Simulation summary

r²SCAN run on AgCu₄ in C2/m, monoclinic finished: computed band gap = 0.00 eV
SevenNet-0 (machine-learned potential) run on Cu2PF in P-4m2 finished: formation energy per atom = -0.52 eV per atom
HSE06@PBE run on SrCaHf2O6 in P4/mmm finished: computed band gap = 5.51 eV
PBE+D3(BJ) run on CuGaSeTe in P3m1, trigonal finished: D(E) averaged from about 0.2 eV below to about 0.2 eV above EF = 0.535 states/eV per atom
GGA-PBE run on heazlewoodite (Ni₃S₂), +3% biaxial strain in the (0001) plane finished: lowest zone-centre optic mode frequency (negative when imaginary) = 157.3 1/cm
r²SCAN run on Fe₃Sn in Pm3̄m, cubic finished: magnetic moment per atom = 1.98 μB per atom [experimental value: Fe3Sn (P63/mmc): saturation moment per atom = 1.7 μB (single crystal, 2 K, SQUID magnetometry)]
GGA-PBEsol run on AgCrS₂ in R3m, rhombohedral, -3% biaxial strain in the (0001) plane finished: largest single-site spin moment (m_max) = 2.779 Bohr magnetons, total energy per atom referenced to zero strain = 12.89 meV atom⁻¹, average of the two in-plane principal stresses (tension taken as positive) = -3.963 GPa [experimental value: AgCrS2 (R3m): ordered moment = 2.66 μB (for Cr, at 1.5 K, by neutron diffraction, on a powder)]
DFT-LDA run on Ca₂P in R3̄m, rhombohedral finished: D(E) averaged from about 0.2 eV below to about 0.2 eV above EF = 0.655 states/eV per atom, average band velocity magnitude at EF = 2.755 10⁵ m/s, direction-averaged Drude plasma frequency = 2.280 eV, ab-plane unscreened plasma frequency = 2.509 eV, c-axis Drude plasma frequency = 1.733 eV, orientation-averaged ρλ product = 32.61 10⁻¹⁶ Ω m²
SevenNet-l3i5 (machine-learned potential) run on Mg3ZnSe4 in Pm-3m finished: formation energy per atom = -1.01 eV per atom
DFT-LDA run on BeCd₄Zn₃S₈ in Pm, monoclinic finished: average volume per atom = 20.4 A^3/atom
revTPSS run on AuAg₉In₂ in Cmmm, orthorhombic, at 12 GPa finished: D(E) averaged from about 0.4 eV below to about 0.4 eV above EF = 0.281 states/eV per atom
PET-OMat-S (machine-learned potential) run on TaRuRhCo in Pmmm finished: bulk modulus = 245 GPa
GGA-PBEsol run on BaSrTi₂O₆ in Pm, monoclinic, +1.6% biaxial strain in the (100) plane finished: longest Ti–X distance (X = first-shell neighbor) = 2.250 Å, out-of-plane strain normal to (100) = -1.583 %
GGA-PBE run on ilmenite NaBiO3 in R-3 finished: length of lattice vector a = 5.673 Å, unit cell dimension c = 16.28 Å, volumetric mass density = 6.146 g/cm³, average nearest-neighbour interatomic distance = 2.182 Å, d_min(Bi–first shell) = 2.130 Å, longest Bi–X distance (X = first-shell neighbor) = 2.179 Å [experimental value: a = 5.56, c = 16.02 Å (diffraction), density = 6.5 g/cm³ (given as relative density)]
PBE+D3(BJ) run on Hf4Se5Te3 in Cm, Cm order with 54% unlike pairs finished: D(E) averaged from about 0.4 eV below to about 0.4 eV above EF = 0.190 states/eV per atom, energy measured from that of the Cm ordering with an unlike-pair fraction of 33% = 1.104 meV atom⁻¹
GGA-PBEsol run on bcc Fe in Im-3m finished: Debye temperature from elastic wave velocities = 515.2 K [experimental value: Debye temperature = 453 K (calorimetric, fit to whole heat capacity curve)]
GGA-PBEsol run on La2Zn17 in R-3m (remark: doubtful: it includes the strain energy of another functional's geometry) finished: formation energy per atom = -0.25 eV per atom [experimental value: formation enthalpy = -473.2 kJ/mol, or -0.2581 eV/atom (powder, 298 K, solution calorimetry in liquid tin)]
GFN1-xTB (tight binding) run on ordered W₀.₂₅Mo₀.₇₅S₂ in Cmcm, orthorhombic (remark: doubtful: it relaxed to a cell whose proportions differ from the given one's by over 8%) finished: electron effective mass m* = 0.79 m0
r2SCAN+rVV10 run on Fe₂PCl in P4mm, tetragonal, +1% uniaxial strain along [110] finished: magnetic moment per atom = 1.31 μB per atom
HSE06@PBE run on Ga₂Al₃P₃As₂ in Imm2, orthorhombic finished: computed minimum direct band gap = 2.285 eV
rigid-ion Morse (force field) run on CoZnO2 in P3m1, -2% biaxial strain in the (0001) plane (remark: not the ground state) finished: total energy per atom referenced to zero strain = 5.395 meV atom⁻¹, average of the two in-plane principal stresses (tension taken as positive) = -3.802 GPa
EAM (force field) run on AuPb₄ in Ccce, orthorhombic, started as Aea2 finished: average volume per atom = 29.8 A^3/atom
MACE-MPA-0 (machine-learned potential) run on HgB₂TiO₆ in R3̄, rhombohedral, +1.5% biaxial strain in the (0001) plane finished: average volume per atom = 11.0 A^3/atom
GGA-PBEsol run on BaTi₂NbO₆ in R32, rhombohedral, at 6 GPa finished: computed band gap = 0.00 eV